orthorhombic TiVSi₄ (titanium vanadium silicide) (Amm2) | PBE | a-axis lattice constant 3.569 Å | b-axis length 3.485 Å | c 13.23 Å | calculated density 4.262 g/cc | average nearest-neighbor distance ⟨dNN⟩ 2.484 Å | minimum distance between any two atoms 2.397 Å
trigonal intermetallic FeNiCu (P3m1), Pt-for-Fe substitution (Pt_Fe), 1 in 9 | PBEsol | a-axis lattice constant 2.501 Å | c 6.169 Å | ⟨d⟩ from the doped site to its 12 NNs 2.547 Å | relative variation of the volume per atom 1.821 %
trigonal palladium silicide (P31m) | PBE | a-axis lattice constant 6.533 Å | c 3.511 Å
HfTiO4 (Cm), N substituting for O (next to 1 Hf and 2 Ti), 6.25% N | PBE | a-axis lattice constant 12.96 Å | b-axis length 3.899 Å | c 6.847 Å | ⟨d⟩ from the doped site to its 3 NNs 2.119 Å | relative variation of the volume per atom 1.039 %
rhombohedral YLuSc₂O₆ (yttrium lutetium scandium oxide) (R3) | PBEsol | a-axis lattice constant 5.516 Å | c 14.46 Å | calculated density 5.883 g/cc | average nearest-neighbor distance ⟨dNN⟩ 2.125 Å | average distance between Sc and its 6 nearest neighbours 2.140 Å
monoclinic Ga₅AlN₆ (gallium aluminum nitride) (Cm) | PBEsol | a-axis lattice constant 10.50 Å | b-axis length 3.168 Å | c 8.952 Å
hexagonal WMoS₄ (tungsten molybdenum sulfide) (P6̄m2), Fe-for-Mo substitution (Fe_Mo), 1 in 4 | PBE+D3(BJ) | a-axis lattice constant 3.150 Å | c 12.05 Å | ⟨d⟩ from the doped site to its 6 NNs 2.325 Å | relative variation of the volume per atom -0.532 %
Nb4RuAlC2 (P-3m1) | r2SCAN | a-axis lattice constant 3.087 Å | c 27.48 Å
GaAl5As6 (Pmm2) | PBEsol | a-axis lattice constant 4.017 Å | b-axis length 12.06 Å | c 5.671 Å
tetragonal HfZrC₂ (hafnium zirconium carbide) (P4/mmm), B-for-C substitution (B_C) (next to 2 Hf and 4 Zr), 1 in 16 | r2SCAN | a-axis lattice constant 3.311 Å | c 4.685 Å | ⟨d⟩ from the doped site to its 6 NNs 2.376 Å | relative variation of the volume per atom 0.639 %
HfSe2 (P-3m1), As substituting for Se, under -1% of biaxial strain in the (0001) plane, 1 in 18 | PBE+D3(BJ) | a-axis lattice constant 3.678 Å | c 6.098 Å | ⟨d⟩ from the doped site to its 3 NNs 2.642 Å | relative variation of the volume per atom -0.954 %
half-Heusler NiMnSb (F4̄3m), Cu-for-Ni substitution (Cu_Ni), 12.5% Cu | PBEsol | a-axis lattice constant 5.844 Å | ⟨d⟩ from the doped site to its 8 NNs 2.571 Å | relative variation of the volume per atom 1.237 %
orthorhombic lithium nickel vanadate (Cmcm), Hg-for-Li substitution (Hg_Li), 1 in 4 | PBE | a-axis lattice constant 5.672 Å | b-axis length 8.721 Å | c 6.354 Å | ⟨d⟩ from the doped site to its 4 NNs 2.289 Å | relative variation of the volume per atom 5.201 %
rhombohedral InGaN₂ (indium gallium nitride) (R3̄m) | PBE | a-axis lattice constant 3.175 Å | c 15.63 Å
In4P3Sb (P3m1) | PBE | a-axis lattice constant 4.322 Å | c 14.24 Å
orthorhombic Mg₂Cd₂STe₃ (Pmm2) | r2SCAN | a-axis lattice constant 4.494 Å | b-axis length 9.002 Å | c 6.233 Å
trigonal Ti₃CN₂ (P3̄m1), Hf-for-Ti substitution (Hf_Ti) (next to 3 C and 3 N), 16.7% Hf | r2SCAN | a-axis lattice constant 3.061 Å | c 7.476 Å | ⟨d⟩ from the doped site to its 6 NNs 2.231 Å | relative variation of the volume per atom 3.842 %
trigonal HfSeS (P3̄m1) | r2SCAN+D3(BJ) | a-axis lattice constant 3.694 Å | c 24.16 Å
monoclinic Sn₂GeSi₃N₈ (Pm) | PBE | a-axis lattice constant 8.103 Å | b-axis length 3.112 Å | c 8.178 Å
IrCoAl2 (P4/mmm), Ga substituting for Al, 12.5% Ga | PBEsol | a-axis lattice constant 2.926 Å | c 5.791 Å | ⟨d⟩ from the doped site to its 14 NNs 2.697 Å | relative variation of the volume per atom 0.282 %
rhombohedral sodium niobium oxide (R3c) | LDA | a-axis lattice constant 5.425 Å | c 13.57 Å [experiment: a = 5.481, c = 13.685 Å (12 K, neutron powder diffraction)]
orthorhombic TiMo₂CrB₄ (titanium molybdenum chromium boride) (Amm2) | PBE | a-axis lattice constant 6.081 Å | b-axis length 3.119 Å | c 8.332 Å
CsAuBr₃ perovskite (I4/mmm) | PBE | a-axis lattice constant 7.935 Å | c 11.81 Å | calculated density 5.089 g/cc | average nearest-neighbor distance ⟨dNN⟩ 2.802 Å [experiment: a = 7.787 Å (tetragonal distorted perovskite, single crystal, 298 K, single-crystal X-ray diffraction)]
trigonal CSi₃ (P3m1) | r2SCAN | a-axis lattice constant 3.403 Å | c 5.866 Å